DFT results

At the HSE06 momentum matrix elements and transition energies level, the Be dopant in Al26Ga10N36 shows a radiative capture coefficient for electrons of 0.320 10⁻¹³ cm³/s.

At the PBE level, BaScSi (P4/nmm) (no spin) shows a ρ_calc of 3.99 g cm⁻³, an E_coh of 4.01 eV/atom and a density of states at the Fermi level of 1.19 per eV per atom.

According to r2SCAN, Mg2B2O5 (P-1) has a self-trapping energy EST of a hole of 1.12 eV and a depth of the hole polaron level of 2.52 eV.

According to our DFT code (PBEsol), HfO2: monoclinic HfO2 with 1 Si added, and 1 Hf and 2 O removed, in charge state +2, structure 7647ab has an energy referenced to the starting point of -0.85 eV.

At the r2SCAN+rVV10 level, RhTeCl (C2/m) shows an area-normalized exfoliation energy of 19.0 meV Å⁻².

According to r2SCAN, YbNi2B2C (I4/mmm) has a V/N of 11 A^3/atom.

At the RPBE level, the β-molybdenum monoboride (111) surface shows an E_ads(H) from RPBE of -0.21 eV.

At the r2SCAN level, Cs2MgF4 (I4/mmm) shows a ρ_calc of 4.72 g cm⁻³, an energy above the lowest-energy combination of other phases of 3 meV per atom and an E_coh of 4.28 eV/atom.

At the GLLB-SC level, Ba3AlSnF5 (R3m) shows a computed ΔEg (smallest vertical gap minus band gap, GLLB-SC) of 0.67 eV.

At the r2SCAN level, Ca2Sb2O7 (Fd-3m) shows a ρ_calc of 5.23 g cm⁻³, an energy above the lowest-energy combination of other phases of 27 meV per atom and an E_coh of 4.98 eV/atom.

At the VASP (RPBE) level, Os(0001) at +0.5% strain, 230 °C, 10000 Pa shows a minimum energy change for swapping with a second-layer atom of 0.00 eV, an O + H reaction barrier of 1.49 eV, a barrier to reaction between OH and H of 0.96 eV and a decimal logarithm of the time required for cleaning, in s of 1.89.

At the r2SCAN level, PrCoSi3 (I4mm) (remark: 4f levels left out) shows a computed band gap of 0.0 eV.

In experiments on NbSe2Cl2 (P-1), the volume is 23.68 Å³/atom (diffraction). According to HSE06+D3, NbSe2Cl2 (P-1) has a V/N of 22 A^3/atom.

Measurements on YOF (R-3m) find a formation enthalpy of -1235 kJ/mol (powder, 298 K, oxide melt drop solution calorimetry). According to r2SCAN, trigonal yttrium oxide fluoride has a formation energy of -4.2 eV/atom.

At the DFT code (r2SCAN) level, 10^18.46 cm⁻³ Na-doped SnS from growth at 340 °C and anion share 1 (remark: an upper limit) shows a common logarithm of the compensating charge per cubic centimetre of 12.

According to PET-MAD, the Pt5Au (001) surface (P4/mmm) has a H2O dissociation TS energy from a machine-learning potential on structures it optimized of 0.48 eV, a machine learning force field (MLFF) energy of nondissociative H2O adsorption at MLFF-relaxed geometries of -0.34 eV and a dissociative adsorption energy of H2O with fragments on neighboring sites, relaxed and evaluated with a machine-learned potential of -0.32 eV.